crystal, symmetry, system, theory, remark, result, expt.
Mn2Fe3Co3, Pmm2, -, MEAM (force field), -, shear modulus (Hill average) 66.49 GPa; Young's modulus (Hill average) 179.4 GPa; Poisson's ratio (Hill average) 0.349; longitudinal speed of sound in a polycrystal 5.958 km/s; transverse speed of sound in a polycrystal 2.866 km/s; elastic Debye temperature 423.2 K, -
hexagonal silicon dioxide, P6₃22, ε_biax = +2.4% in the (0001) plane, HSE06@PBE, -, calculated smallest direct gap 7.185 eV, "unstrained SiO2 (P42/mnm): optical gap = 8.75 eV (single crystal, 290 K, optical absorption threshold)"
magnetite (ferrosoferric oxide), Fd3̄m, "+1.6% equibiaxial strain in (001), other strain components zero", PBEsol, -, calculated band gap 0.00 eV, -
SnHfS2Te2, Pm, -, LDA, -, formation energy -0.74 eV per atom, -
h-boron nitride, -, -, LDA, -, volume 8.5 Å³ per atom, volume = 9.04 Å³/atom (diffraction)
tetragonal Hf1 Sb2 Sr1 Te2, P4mm, ε_biax = -0.75% in the (100) plane, PBEsol, without LO-TO splitting, highest zone-center phonon 156 cm⁻¹, -
tetragonal Br2 Cd1 O2 Zr1, P4mm, in the PbZrO₂Br₂ lattice, PBE0@PBE, -, calculated band gap 3.96 eV, -
rutile stannic oxide, P4₂/mnm, under uniaxial strain of -1% in the [001] direction, PBEsol, -, "energy relative to the unstrained cell 1.211 meV/atom; uniaxial stress, positive in tension -3.065 GPa", -
Sr2HfZrO6, Pmm2, at 6 GPa, PBE0@PBE, -, calculated band gap 6.18 eV, -
monoclinic Cu5 Ni1, C2/m, ε_biax = -2.25% in the (001) plane, LDA, -, "density of states within about 0.2 eV of the Fermi level 0.388 states/eV per atom; energy relative to the unstrained cell 13.65 meV/atom; mean in-plane stress, positive in tension -9.452 GPa", -
trigonal Pb1 Se2 Zn1, P3m1, pressure: 2 GPa, PBE, -, volume 29.2 Å³ per atom, -
orthorhombic Ni3 Pb2 Zn3, Pmm2, -, MACE-MPA-0 (machine-learned potential), -, lowest optical phonon at the zone centre (negative if imaginary) 50.87 cm⁻¹, -
trigonal Al2 La1 O6 Y1, P3̄m1, in the LaYSc₂O₆ lattice, PBE, -, mean distance to the nearest neighbour 2.057 Å; mean distance from the Al site to its 5 nearest neighbours 2.040 Å, -
rhombohedral Au1 In1 O2, R3̄m, in the AgInO₂ lattice, PBEsol, without LO-TO splitting, highest zone-center phonon 607 cm⁻¹, -
orthorhombic Hf1 O8 Ti1 Zr2, Pmm2, -, LDA, -, volume 10.4 Å³ per atom, -
rhombohedral As2 Be1 Pb1, R3m, under uniaxial strain of -3.6% in the [112̄0] direction, PET-OMAD-S (machine-learned potential), -, volume 22.6 Å³ per atom, -
trigonal Cd4 Hg2 S1 Se5, P3m1, -, r2SCAN, -, lattice constant a 4.326 Å; lattice constant c 21.17 Å; density 6.183 g/cm³; mean distance to the nearest neighbour 2.635 Å; shortest distance from Hg to its first shell of neighbours 2.611 Å; longest distance from Hg to its first shell of neighbours 2.687 Å, -
monoclinic Si4 Ti1 W2 Zr1, Pm, applied [010]–[001] shear of +1.5%, MACE-MPA-0 (machine-learned potential), doubtful: it relaxed to a cell whose proportions differ from the given one's by over 8%, energy relative to the unstrained cell 1.056 meV/atom; shear stress 1.503 GPa, -
WMo, Ama2, -, LDA, doubtful, density of states within about 0.2 eV of the Fermi level 0.438 states/eV per atom, -
cubic As1 In4 N3, P4̄3m, -, PBE, -, density 6.304 g/cm³; mean distance to the nearest neighbour 2.283 Å; lattice constant a 5.334 Å; mean distance from the N site to its 4 nearest neighbours 2.249 Å, -
tetragonal Al4 Au1 Mn1, I422, -, WC, -, magnetic moment 0.37 μB per atom, -
monoclinic Ge1 Si5 Sn2, Cm, -, LDA, doubtful: it includes the strain energy of another functional's geometry, formation energy 0.12 eV per atom, -
hexagonal Cr1 N2 Zr1, P6̄m2, in the ZrWN₂ lattice, PBEsol, -, density of states within about 0.2 eV of the Fermi level 0.553 states/eV per atom; mean Fermi velocity 3.651 10⁵ m/s; spin polarisation near the Fermi level 26.46 %; largest spin moment on one atom 2.639 μB, -
Re1 S2 Se2 V1, -, "freestanding sheet, uniaxial strain of +1% in the sheet plane, transverse to the shortest primitive vector", PW91, doubtful, ionization energy 5.28 eV, -